Simulation summary

cubic La4Al3FeO12 [Im-3m], +1.2% biaxial strain in the (001) plane by r2SCAN → largest single-site spin moment (m_max) 4.101 Bohr magnetons
tetragonal Pd7Ni2Cu19 [P4/mmm] by PBE → largest single-site spin moment (m_max) 0.000 Bohr magnetons
tetragonal CeAg2Ge2 [I4/mmm] by LDA (VWN) → largest single-site spin moment (m_max) 0.716 Bohr magnetons; vs experimental value: ordered moment = 1.23 μB (single crystal, for Ce, 1.5 K, single-crystal neutron diffraction)
hexagonal Sn3ReS8 [P-6m2], on the lattice of Mo3ReS8 by WC (remark: doubtful) → largest single-site spin moment (m_max) 0.000 Bohr magnetons